Simulation summary

## InMo2Ti [P4/nmm]
r2SCAN results
volume: 17.0 Å³/atom

## BiPtAlSe4 [C2/m]
r2SCAN+rVV10 results
volume: 24.6 Å³/atom

## CuCa [P63/mmc], no spin
r2SCAN results
volume: 26.6 Å³/atom

## W2MgN4 [R-3m]
r2SCAN results
volume: 9.6 Å³/atom

## Cu2P2O7 [P-1]
r2SCAN+rVV10 results
volume: 11.2 Å³/atom
measured: Cu2P2O7 (C2/m): volume = 10.91 Å³/atom (diffraction)

## TaInN [Cmc21]
r2SCAN results
volume: 16.1 Å³/atom

## MoThHgSe6 [P1]
r2SCAN+rVV10 results
volume: 27.4 Å³/atom

## RuCoLiO4 [P4122]
r2SCAN+U results
volume: 10.5 Å³/atom

## ZrBi2O5 [R-3m]
r2SCAN+rVV10 results
volume: 13.5 Å³/atom

## Cu3LaO6 [P21/m]
r2SCAN results
volume: 12.1 Å³/atom

## Al2Co [Cmmm], no spin
r2SCAN results
volume: 12.8 Å³/atom

## AgPd2Fe [P4/mmm]
r2SCAN results
volume: 15.0 Å³/atom

## MgNi2Pd9Te2 [P4/mmm]
PBEsol results
volume: 16.0 Å³/atom

## PtCuLa4Ba2O10 [Cmmm]
r2SCAN+U results
volume: 15.5 Å³/atom

## HfCa4As4 [Cmc21]
r2SCAN results
volume: 26.6 Å³/atom

## Ir2Sc6B [P21/c], no spin
r2SCAN results
volume: 19.9 Å³/atom